DFT results

compound	space group	system	method	remark	result	expt.
ilmenite cadmium metastannate(0001) surface	-	9.9 Å slab	DFT-PBE	-	electron affinity (EA) 4.38 eV	-
lanthanum yttriate (LaYO3)	P-3m1	(11-20) surface, 7.5 Å slab	DFT-PBE	doubtful: it includes the strain energy of another functional's geometry	surface energy γ 1.01 J m-2	-
rock-salt strontium monosulfide	-	-	DFT-PBEsol	doubtful: it includes the strain energy of another functional's geometry	E_form -2.21 eV atom⁻¹	formation enthalpy = -108.1 kcal/mol (NaCl type)
Te2MoO9	P-3m1	-	DFT-r2SCAN	doubtful	directionally averaged hole effective mass (harmonic mean) 1.309 m_0	-
ordered Si2.5Ge0.5C2	Cm	N substitutional on C (N_C) (site 4 of 4), doped with 12.5% nitrogen	DFT-r2SCAN	-	a 10.72 Å; unit cell dimension b 3.165 Å; c-axis lattice parameter 7.987 Å; mean dopant–neighbour distance over the 4 closest atoms 1.937 Å; change in average atomic volume -0.903 %	-
beta-gallium monosulfide	-	sheet, number of layers: 2	r²SCAN+D3(BJ)	-	cleaving energy 0.27 J m-2	-
CaAlSi	-	(11-20) film, thickness t ≈ 10 Å (ordered-cell indices)	DFT-PBE	-	a 4.377 Å; unit cell dimension b 7.298 Å; mean nearest-neighbour (NN) spacing 2.696 Å; thickness between the outermost atoms 8.844 Å	-
ordered NiGe0.5Si0.5(0 0 1) surface	P2_1	13.8 Å slab	DFT-PBEsol	-	mean nearest-neighbour (NN) spacing 2.310 Å; slab thickness between the outermost nuclei 13.10 Å; shortest interatomic distance 2.187 Å	-
Pb6SSe5	P2/m	-	DFT-PBE	-	a 7.577 Å; unit cell dimension b 4.372 Å; c-axis lattice parameter 10.71 Å; angle β between the conventional lattice vectors a and c 90.06 deg	-
PbGeCSi	P3m1	-	DFT-PBE	-	density of states within about 0.4 eV of the Fermi energy 0.166 states/eV per atom	-
In2Ga4P3As3	Cm	-	PET-OMat-S (machine-learned potential)	-	longitudinal wave speed cL in a polycrystal 4.811 km s⁻¹; polycrystalline transverse sound velocity 2.772 km s⁻¹; Debye temperature ΘD from the average sound velocity 317.5 K	-
WTaSe3Te	P3m1	neutral W vacancy (V_W), 24-atom simulation cell, with respect to the elemental phases	PBE+D3(BJ)	-	E_f 4.49 eV	-
TiPt8	I4/mmm	-	DFT-PBE	-	a 8.409 Å; c-axis lattice parameter 3.942 Å; density 19.16 g/cm3; mean nearest-neighbour (NN) spacing 2.746 Å; shortest interatomic distance 2.723 Å	a = 8.312, c = 3.897 Å (diffraction)
CoPtNi	-	(001) film, t_film ≈ 13 Å, surface ∥ parent {0001}_hex	DFT-PBE	-	net magnetization 0.98 Bohr magnetons per atom	-
D022 niobium trialuminide	I4/mmm	Zr substitutional on Nb (Zr_Nb), 1/9 substitution	DFT (LDA)	-	density of states within about 0.4 eV of the Fermi energy 0.191 states/eV per atom	-
tantalum monophosphide (TaP)	I4_1md	-	DFT-PBE	-	Hill-averaged shear modulus GH 125.1 GPa; modulus of elasticity (Hill average) 312.0 GPa; second-order elastic constant C11 369.6 GPa; second-order elastic constant C12 152.1 GPa; second-order elastic constant C13 127.4 GPa; second-order elastic constant C33 306.9 GPa	-
β-tritin tetranitride(0001) surface	-	3.4 Å slab	PET-OMat-S (machine-learned potential)	-	surface energy γ 0.78 J m-2	-
FeCo2Pt(1 1 0) surface	Pmmm	6.3 Å slab	DFT-PBEsol	-	surface energy γ 2.18 J m-2	-
MgO	Fm-3m	-	HSE06@PBE	-	calculated largest spacing between adjacent energy levels near the Fermi level 6.521 eV; calculated highest occupied to lowest unoccupied eigenvalue gap 6.521 eV	band gap = 7.8 eV (direct)
MgHgSeTe	R3m	-	SevenNet-0 (machine-learned potential)	-	E_form -0.59 eV atom⁻¹	-
TiCl4	P2/c	-	PBE+D2	doubtful: it includes the strain energy of another functional's geometry	E_form -1.67 eV atom⁻¹	-
Ta5Nb(1 0 0) surface	P2/m	5.7 Å slab	DFT-PBEsol	-	surface energy γ 2.92 J m-2	-
CuAu-ordered AlGaAs2	P-4m2	-	DFT-PBE	-	calculated band gap 1.08 eV	-
BaCaF2Cl2	P4mm	S substitutional on F (S_F), 1/8 substitution	DFT (LDA)	-	calculated largest spacing between adjacent energy levels near the Fermi level 2.659 eV; calculated highest occupied to lowest unoccupied eigenvalue gap 0.363 eV	-
BiSbTe3	-	sheet	DFT-PBEsol	-	a 4.288 Å; unit cell dimension b 7.435 Å; thickness between the outermost atoms 7.444 Å	-
lithium metatitanate (Li2TiO3)	C2/c	(0 1 0) surface, 12.8 Å slab	revPBE	-	ionization energy 6.15 eV	-
PtPd2NiGe4	Pm	-	vdW-DF	-	density of states within about 0.4 eV of the Fermi energy 0.324 states/eV per atom	-
Si4Ge3C	P-43m	-	DFT (LDA)	-	E_form 0.22 eV atom⁻¹	-
FeCoPdNi	Pmmm	-	PET-OMat-S (machine-learned potential)	-	E_form -0.03 eV atom⁻¹	-
In2AlPAs2	Cm	-	DFT-PBEsol	-	mean atomic volume 25.3 Å3/atom	-
Cd2Zn3S3Te2	R3m	-	Stillinger-Weber (force field)	-	mean atomic volume 25.0 Å3/atom	-
α-titanium	P6_3/mmc	-	DFT-PBE	-	a 2.940 Å; c-axis lattice parameter 4.652 Å; density 4.565 g/cm3; mean nearest-neighbour (NN) spacing 2.880 Å; shortest interatomic distance 2.880 Å	a = 2.95, c = 4.65 Å (α (hcp)), density = 4.51 g/cm³ (hex)